* CdSnO3 in C2/m, (100) surface, 11.6 Å film: MACE-MPA-0+D3(BJ) (machine-learned potential) surface energy 0.85 J/m2
* 2H β-GaSe: PBE+D3(BJ) volume 24.4 Å³/atom [measured: volume 24.24 Å³/atom (diffraction)]
* HfTaS₂Se₂ in P2/m, ultrathin sheet, 1-layer: PBE+D3(BJ) mean distance to the nearest neighbour 2.532 Å, height between the outermost atoms 3.336 Å, lattice constant a 3.517 Å, lattice constant b 6.115 Å
* GaN, (001) film, about 8 Å thick, with Ti for the outermost Ga: RPBE calculated band gap 0.00 eV
* Hf₂CN in P1̄, Ta atom occupying a Hf lattice site (next to 2 C and 4 N), sublattice concentration 1/16: PBEsol density of states within about 0.4 eV of the Fermi level 0.231 states/eV per atom
* scandium platinum silicide Sc₂Pt₃Si₂ in Pbam, neutral interstitial Si, 28-atom supercell: PBE largest shift of a host atom 0.459 Å
* ordered In₀.₈Al₀.₂P₀.₂As₀.₈ in Cm, neutral interstitial Al, 30-atom supercell: PBEsol+D3 (remark: doubtful: the moment doesn't fit the electron count, so bands are partly filled on this k-mesh) net spin moment of the cell 0.535 μB, largest spin moment on one atom 0.019 μB
* BiSbSTe₂ in R3m, ultrathin sheet, thickness of 2 layers: optB88-vdW (remark: doubtful) ionization potential 4.66 eV
* yttrium tantalum oxide YTaO₄ in F222: SevenNet-l3i5 (machine-learned potential) volume 15.1 Å³/atom [measured: YTaO4 (P2/c): volume 12.22 Å³/atom (diffraction)]
* hafnium vanadium oxide HfVO₄ in P2₁: PBE0 calculated gap between filled and empty levels 2.997 eV, largest spin moment on one atom 0.821 μB
* ordered Ga₀.₂₅Al₀.₇₅N in Pmc2₁, neutral interstitial H, 32-atom supercell, elemental reference states: PBE formation energy 3.22 eV
* ordered Sn₀.₃₇₅Si₀.₁₂₅Ge₀.₅ in P4̄3m, P atom occupying a Ge lattice site, P doping level: 25%: r2SCAN (remark: doubtful) density of states within about 0.4 eV of the Fermi level 0.280 states/eV per atom